Simulation summary

compound & space group & system & theory & result & experiment \\
\hline
Mo2SSe2Te & Cm, no. 8 & - & r²SCAN+D3(BJ) & lattice constant a 26.93 Å; lattice constant b 3.322 Å; lattice constant c 5.749 Å; density 6.735 g/cm³; mean distance to the nearest neighbour 2.520 Å; β of the conventional cell 102.3 ° & - \\
Ge2HfZrO6 & P4/mmm, no. 123 & - & MACE-MPA-0 (machine-learned potential) & lowest optical phonon at the zone centre (negative if imaginary) -253.1 cm⁻¹ & - \\
Ge2VBiS5 & P3m1 & - & DFT (LDA) & largest spin moment on one atom 2.391 μB & - \\
Fe2AlB2 MAB phase & - & - & r²SCAN+rVV10 & density of states within about 0.2 eV of the Fermi level 0.174 states/eV per atom; spin polarisation near the Fermi level 37.35 %; largest spin moment on one atom 1.570 μB & ordered moment = 1 μB (orthorhombic AlFe2B2 type, powder, for Fe, magnetometry) \\
MoAlN & P4/nmm, no. 129 & constrained to the NbAlN lattice & optB86b-vdW & computed band gap 0.00 eV & - \\
Ag2SiO3 (silver metasilicate) & P21/m, no. 11 & constrained to the Ag2CO3 lattice & DFT (r2SCAN) & lowest optical phonon at the zone centre (negative if imaginary) 43.71 cm⁻¹ & - \\
Ga6Te2Se3S & Cm, no. 8 & - & r²SCAN+rVV10 & hole mass (harmonic mean over directions) 0.339 m_e & - \\
AlBN2 & P3m1 & -2.4% biaxial strain in the (0001) plane & DFT-PBE & lattice constant a 2.802 Å; lattice constant c 4.725 Å; density 3.400 g/cm³; mean distance to the nearest neighbour 1.635 Å; shortest distance from N to its first shell of neighbours 1.523 Å; longest distance from N to its first shell of neighbours 1.899 Å & - \\
ordered Mg0.8Zn0.2O & R-3m, no. 166 & - & DFT-PBEsol & mean electron effective mass 0.36 electron masses & - \\
zinc-blende cadmium telluride & - & - & DFT (r2SCAN) & computed band gap 1.18 eV & band gap = 1.5 eV (bulk) \\
RuIrCo & Imm2 & -2.4% uniaxial strain along [001], other dimensions held & DFT-PBE & density of states within about 0.2 eV of the Fermi level 1.107 states/eV per atom; mean Fermi velocity 3.906 10⁵ m/s; spin polarisation near the Fermi level -18.55 %; largest spin moment on one atom 0.852 μB; energy relative to the unstrained cell 14.71 meV/atom; uniaxial stress, positive in tension -15.41 GPa & - \\
HfWN2 & P-6m2, no. 187 & - & DFT-PBEsol & volume 10.7 Å³ per atom & - \\